| Crystal | Space group | Case | expt. | Method | Remark | Result |
|---|---|---|---|---|---|---|
| orthorhombic MnSn4 | Fmmm | - | - | PBEsol | - | heat of formation 0.0 eV atom⁻¹ |
| rhombohedral Sc2GeTe | R-3m | - | - | HSE06 | doubtful: it includes the strain energy of another functional's geometry | heat of formation -1.2 eV atom⁻¹ |
| trigonal B4N3P | P3m1 | - | - | PET-OMat-S (machine-learned potential) | - | bulk modulus K 260 GPa |
| TiCu2 | Cmcm | - | - | r2SCAN | - | heat of formation -0.1 eV atom⁻¹ |
| tetragonal Ti3Pd5 | P4/mmm | +1.6% biaxial strain in the (110) plane, other dimensions held | - | r2SCAN | - | average distance from each atom to its closest neighbor 2.669 Å; shortest Ti nearest-neighbour distance 2.613 Å; distance from titanium to the furthest atom in its first coordination sphere 3.302 Å |
| triclinic InBiTa2O8 | P-1 | - | - | HSE06 | doubtful: the cell and its end members may not have kept one structure | BiTaO4–InTaO4 mixing energy (P-1 endmembers as reference) 9.396 meV/atom |
| hexagonal niobium(II) sulfide | P-6m2 | -2% biaxial strain in the (10-10) plane | - | r2SCAN | - | lowest zone-centre optic mode frequency (negative when imaginary) 374.9 cm⁻¹ |
| MoGeAs | P4/nmm | - | - | MS0 | - | calculated bandgap energy 0.0 eV |
| orthorhombic In4GaAs5 | Imm2 | - | In0.8Ga0.2As (alloy, zinc blende, F-43m): band gap 0.55 eV (film, 77 K, photoluminescence) | HSE06 | - | calculated bandgap energy 0.5 eV |
| HfTe | P-6m2 | at 4 GPa | - | PET-OMat-S (machine-learned potential) | - | atomic volume 23 Å3/atom |
| orthorhombic silver aluminium telluride | Pmn2_1 | - | AgAlTe2 (I-42d): volume 29.31 Å³/atom (diffraction) | HSE06 | - | atomic volume 31 Å3/atom |
| orthorhombic Al2NP | Pmn2_1 | at 6 GPa | - | PBEsol+D3 | - | atomic volume 14 Å3/atom |
| orthorhombic TaAu | Cmme | at 20 GPa | - | WC | without LO-TO splitting | highest optical phonon frequency at Γ 221 cm⁻¹ |
| monoclinic In2AlGaN2Sb2 | Pm | - | - | PET-OMat-S (machine-learned potential) | - | heat of formation 0.0 eV atom⁻¹ |
| monoclinic MgCdZn2Se2S2 | C2 | - | - | PBEsol | - | heat of formation -0.8 eV atom⁻¹ |
| hexagonal YMgB4 | P6/mmm | 2 + 2 superlattice | - | r2SCAN | - | atomic volume 11 Å3/atom |
| rhombohedral aluminium carbide | - | +5.4% shear strain between [0001] and [11-20] | - | PBEsol0 | - | calculated min. direct gap 3.526 eV; strain energy per atom 12.02 meV/atom; shearing stress 6.302 GPa |
| hexagonal AuCuGa2O4 | P-6m2 | - | - | LAK | - | hole effective mass (harmonic mean over directions) 0.923 m₀ |
| tetragonal TaPd | P4/mmm | - | - | PBEsol | - | density of electronic states g(E) within roughly 0.2 eV on either side of the Fermi level 0.741 states/eV per atom; mean Fermi speed 5.191 10⁵ m/s; G_VRH 86.12 GPa; modulus of elasticity (Hill average) 229.8 GPa; C11 416.8 GPa; C12 107.9 GPa |
| AuInAg2 | P4/mmm | - | - | HSE06 | - | heat of formation 0.0 eV atom⁻¹ |
| trigonal ScCu2GaO4 | P-3m1 | at 12 GPa | - | PBEsol | without LO-TO splitting | highest optical phonon frequency at Γ 806 cm⁻¹ |
| Sr4Cd | Pm-3m | - | - | MS2 | - | heat of formation 0.0 eV atom⁻¹ |
| tetragonal MoRu5Si4 | P4/mmm | - | - | PET-MAD-S 1.6 (machine-learned potential) | - | lowest zone-centre optic mode frequency (negative when imaginary) 65.33 cm⁻¹ |
| AlGaN2 | Pmn21 | - | - | r2SCAN | - | S-wave velocity of the polycrystalline material 5.074 km/s; θD^el 756.3 K |
| orthorhombic PbZn3Se3Te | Pmm2 | - | - | PBEsol | - | heat of formation -0.4 eV atom⁻¹ |
| tetragonal CdHgSe2 | P4/mmm | - | - | BEEF-vdW | - | density of electronic states g(E) within roughly 0.2 eV on either side of the Fermi level 0.378 states/eV per atom; mean Fermi speed 4.977 10⁵ m/s |
| orthorhombic zinc gallium oxide | Cmcm | - | - | PBEsol | - | atomic volume 9 Å3/atom |
| tetragonal calcium selenate | I-4 | - | CaSeO4 (phase not stated): formation enthalpy -1112.1 kJ/mol (powder, 298 K, solution calorimetry) | r2SCAN | - | heat of formation -1.7 eV atom⁻¹ |
| TiZn | P4/mmm | - | - | r²SCAN+SOC | - | product of resistivity and electron mean free path in the ab plane 7.895 10⁻¹⁶ Ω m²; ρ0λ along c 13.07 10⁻¹⁶ Ω m² |
| tetragonal K2CdSnS4 | I-42m | +1.5% biaxial strain in the (110) plane | - | r2SCAN | - | atomic volume 26 Å3/atom |
| Y6Ge2TeSe3 | C2 | - | - | PBEsol | - | density of electronic states g(E) within roughly 0.4 eV on either side of the Fermi level 0.312 states/eV per atom; ω_max(Γ) of the simulation cell 216.2 cm⁻¹; Y3GeTe2–Y3GeSe2 mixing energy (Immm endmembers as reference) 10.91 meV/atom |
| rhombohedral Ge7S3Se4 | R3m | - | - | LDA | doubtful: the gap is so narrow that the bands may be inverted | electron effective mass m* 0.11 m₀ |